How well do first-principles methods describe KPt2S3 (R-3m)?

Lattice constant c: calculated: r²SCAN 19.19 Å; GGA-PBEsol 18.95 Å | experiment: 19.14 Å (rhombohedral R-3m, hexagonal axes, single crystal, X-ray diffraction)
Lattice constant a: calculated: r²SCAN 7.089 Å; GGA-PBEsol 7.075 Å | experiment: 7.01 Å (rhombohedral R-3m, hexagonal axes, single crystal, X-ray diffraction)
Volume: calculated: HSE 23.47 Å³/atom; optB86b-vdW 22.74 Å³/atom; r²SCAN 23.21 Å³/atom; GGA-PBE 24.09 Å³/atom; MACE-MPA-0 (machine-learned potential) 23.77 Å³/atom; the RPA on the volume (on PBEsol's orbitals) 22.77 Å³/atom; r2SCAN+rVV10 22.51 Å³/atom; HSEsol 22.7 Å³/atom; PET-OMAD-S (machine-learned potential) 22.85 Å³/atom; GGA-PBEsol 22.76 Å³/atom | experiment: 22.63 Å³/atom (diffraction)